Formula & Symmetry & System & Theory & Remark & Result & measured \\
\hline
Al$_{2}$ReO$_{3}$(CN)$_{3}$ & R3, rhombohedral & - & DFT-r2SCAN & - & density ρ 4.25 g/cc; ΔE vs. competing phases 605 meV/atom; cohesive energy 5.83 eV/atom & - \\
FeNbBr6 & P1 & - & r²SCAN+U & - & volume per atom 30.9 Å³ per atom & - \\
GdNi2Si & Cmcm & - & DFT-r2SCAN & - & density ρ 7.92 g/cc; ΔE vs. competing phases 3 meV/atom; cohesive energy 5.16 eV/atom; N(E$_{F}$) 0.67 per eV per atom & - \\
Li$_{2}$Sr$_{6}$Cr$_{2}$ON$_{8}$ & P-1, triclinic & - & DFT-r2SCAN & - & net spin moment 0.00 μB/atom & - \\
cobalt beryllium boride (CoBe$_{2}$B$_{2}$) & Immm, orthorhombic & - & DFT-r2SCAN & - & volume per atom 7.4 Å³ per atom & - \\
Sc$_{5}$Mn$_{3}$Fe$_{2}$Ni$_{20}$ intermetallic & C2, monoclinic & - & DFT-r2SCAN & - & density ρ 7.37 g/cc; ΔE vs. competing phases 26 meV/atom; cohesive energy 4.73 eV/atom; N(E$_{F}$) 0.89 per eV per atom & - \\
BaSbF$_{5}$ & P4/nmm, tetragonal & - & DFT-PBE & - & volume per atom 18.1 Å³ per atom & BaSbF5 (Pbcm): volume = 17.44 Å³/atom (diffraction) \\
B$_{2}$CSe & I-42d, tetragonal & - & DFT-HSE06 & - & calculated energy gap 1.57 eV & - \\
Cs2MgSn4 & F-43m & - & DFT-r2SCAN & - & ΔE$_{f}$ -0.25 eV/atom & - \\
sodium iron oxide (NaFeO$_{2}$) & C2, monoclinic & - & r²SCAN+U & - & volume per atom 13.7 Å³ per atom & NaFeO2 (Pna21): volume = 13.60 Å³/atom (diffraction) \\
orthorhombic perovskite BaPbO$_{3}$ & - & - & DFT-r2SCAN & - & density ρ 8.26 g/cc; ΔE vs. competing phases -30 meV/atom; cohesive energy 4.59 eV/atom & BaPbO3 (perovskite type): density = 8.352 g/cm³ (X-ray cell volume) \\
Ca$_{2}$LaCu$_{6}$ intermetallic & P6/mmm, hexagonal & - & DFT-r2SCAN & - & volume per atom 19.9 Å³ per atom & - \\
NiCr2TcO6 & R3 & - & r²SCAN+U & - & G-modulus 103 GPa; elastic modulus 267 GPa & - \\
BaCd(N3)4 & I-42m & - & DFT-r2SCAN & - & ΔE$_{f}$ 0.14 eV/atom & - \\
cesium gadolinium sulfide (Cs$_{5}$GdS$_{4}$) & P-42$_{1}$c, tetragonal & - & DFT-PBE & - & volume per atom 50.7 Å³ per atom & - \\
indium gallium bromide (In$_{3}$GaBr$_{4}$) & Pmm2, orthorhombic & - & DFT-HSE06 & - & calculated smallest direct gap 1.61 eV & - \\
IrSeBr & Pnma, orthorhombic & spin-unpolarized & r²SCAN+D4 & - & volume per atom 22.4 Å³ per atom & - \\
LiCuMnS2 & Fdd2 & - & a study of an altermagnet's splitting in HSE06 (with r²SCAN's k-mesh correction) & from a coarse k-mesh & mean altermagnetic spin-splitting energy calculated with the HSE06 hybrid functional 0.079 eV & - \\
LiOH·3H$_{2}$O & Cc, monoclinic & - & r²SCAN+D4 & - & density ρ 1.33 g/cc; ΔE vs. competing phases 18 meV/atom & - \\
VSbO$_{4}$ & I4$_{1}$md, tetragonal & - & DFT (HSE06) & - & bandgap of the HSE06 calculation used as input to G0W0 1.72 eV & - \\
GdNiIr$_{4}$ intermetallic & P-6m2, hexagonal & - & DFT-r2SCAN & - & ΔE$_{f}$ -0.39 eV/atom & - \\
BaTeBr6 & R-3 & - & r²SCAN, harmonic & - & r2SCAN wavenumber of the lowest Γ-point optical phonon (negative when imaginary) -14 cm⁻¹; r2SCAN maximum zone-center phonon frequency without the nonanalytic correction 176 cm⁻¹; lowest wavenumber of the cell-doubling phonons calculated with r2SCAN (negative if imaginary) -25 cm⁻¹; largest imaginary phonon frequency (r2SCAN, given as negative, 0 if none) -25 cm⁻¹; maximum phonon frequency (r2SCAN) 216 cm⁻¹ & - \\
yttrium gold germanide (YAuGe) & P6$_{3}$mc, hexagonal & - & DFT-r2SCAN & - & density ρ 9.48 g/cc; ΔE vs. competing phases -101 meV/atom; cohesive energy 4.73 eV/atom; N(E$_{F}$) 0.13 per eV per atom & - \\
cesium sodium antimonide (Cs$_{2}$NaSb$_{3}$) & C2, monoclinic & - & DFT-r2SCAN & - & net spin moment 0.00 μB/atom & - \\
lithium cobalt oxide (Li$_{2}$CoO$_{2}$) & I-4m2, tetragonal & - & r²SCAN+rVV10 & - & calculated smallest direct gap 1.43 eV & - \\
zinc molybdenum nitride (ZnMoN$_{2}$) & P6$_{3}$mc, hexagonal & - & DFT-r2SCAN & - & volume per atom 10.4 Å³ per atom & - \\
potassium sodium oxide (KNaO) & P4/nmm, tetragonal & - & DFT-r2SCAN & - & density ρ 2.67 g/cc; ΔE vs. competing phases 2 meV/atom; cohesive energy 2.85 eV/atom & - \\
Ni$_{4}$PtAu intermetallic & P4/mmm, tetragonal & - & DFT-r2SCAN & - & volume per atom 12.6 Å³ per atom & - \\
lutetium thallium carbide (Lu$_{3}$TlC) & Pm-3m, cubic & - & DFT-r2SCAN & - & ΔE$_{f}$ -0.65 eV/atom & - \\
Ir$_{2}$AsPS$_{2}$ & P2$_{1}$, monoclinic & - & DFT-r2SCAN & - & ΔE vs. competing phases 17 meV/atom; cohesive energy 5.18 eV/atom & - \\
La2H5 & I41/amd & - & DFT-HSE06 & - & calculated energy gap 0.00 eV & - \\
titanium vanadium carbide (TiVC$_{2}$) & R-3m, rhombohedral & compare: mixture & BEEF-vdW against the same mixture & - & E(compound) − E(competing-phase mixture) in BEEF-vdW 28 meV/atom & - \\